First-principles data

Calculations on Ac2HAsO2 [P3m1, trigonal] with r2SCAN yield a volume of 20.1 Å³/atom.

Calculations on TlCuBr4 [P4/m, tetragonal] with r2SCAN yield a volume of 33.6 Å³/atom.

With r2SCAN+rVV10, we obtain for Cs2GeBr6 [Fm-3m] a volume of 33.3 Å³/atom.

With r2SCAN+rVV10, we obtain for half-Heusler TiPtSn a volume of 19.6 Å³/atom. When it is measured, the volume is 19.48 Å³/atom (diffraction).

With r2SCAN+D4, we obtain for (C4N2Cl4)(Cl2) [P-1] a volume of 21.9 Å³/atom.

With r2SCAN, we obtain for BaMnAs2 [P2_1/m, monoclinic] a volume of 25.8 Å³/atom.

With r2SCAN+U, we obtain for NiMoO3F [Cc, monoclinic] a volume of 11.1 Å³/atom.

Calculations on Gd2ReC2 [Pnma] with r2SCAN yield a volume of 17.1 Å³/atom.

With r2SCAN, we obtain for VIrBe2 [F-43m, cubic] a volume of 11.2 Å³/atom.

Calculations on He2NiMoF6 [Fm-3m, cubic] with r2SCAN yield a volume of 12.3 Å³/atom.

With r2SCAN, we obtain for LaPt2Si2 [I4/mmm, tetragonal] a volume of 18.2 Å³/atom.

Calculations on Lu2Fe14Co3 [R-3m, rhombohedral] with r2SCAN yield a volume of 13.3 Å³/atom.

Calculations on Ni3CuBe2Si2 [P-4m2] with r2SCAN yield a volume of 10.0 Å³/atom.

Calculations on Rb2Sn2O3 [R-3m, rhombohedral] with PBE yield a volume of 24.6 Å³/atom. When it is measured, the volume is 23.07 Å³/atom (diffraction).

With r2SCAN+rVV10, we obtain for AgS3I [Pmna, orthorhombic] a volume of 25.5 Å³/atom.

Calculations on MnAlSb2O6 [P-1] with r2SCAN+rVV10 yield a volume of 14.3 Å³/atom.

With r2SCAN+U, we obtain for Mg2CrO4 [Fd-3m, cubic] a volume of 10.2 Å³/atom.

Calculations on Rb2MnPdF6 [P4/mmm, tetragonal] with r2SCAN+U yield a volume of 15.6 Å³/atom.

Calculations on Nb3Si2 [P4/mbm, tetragonal] with r2SCAN yield a volume of 15.9 Å³/atom.

With r2SCAN+rVV10, we obtain for MgBe3S4 [I-42m] a volume of 16.2 Å³/atom.

Calculations on bismuth thiochloride [P6_3mc, hexagonal] with r2SCAN+rVV10 yield a volume of 28.0 Å³/atom. Measurements on BiSCl (Pnma) find a volume of 25.33 Å³/atom (diffraction).

With r2SCAN, we obtain for KNbF6 [P42/mcm] a volume of 16.7 Å³/atom. In experiments on KNbF6 (P-4c2), the volume is 16.85 Å³/atom (diffraction).

Calculations on LaClF2 [Cmcm, orthorhombic] with r2SCAN yield a volume of 18.8 Å³/atom.

Calculations on CoGaAlO4 [Imma] with r2SCAN+U yield a volume of 10.0 Å³/atom.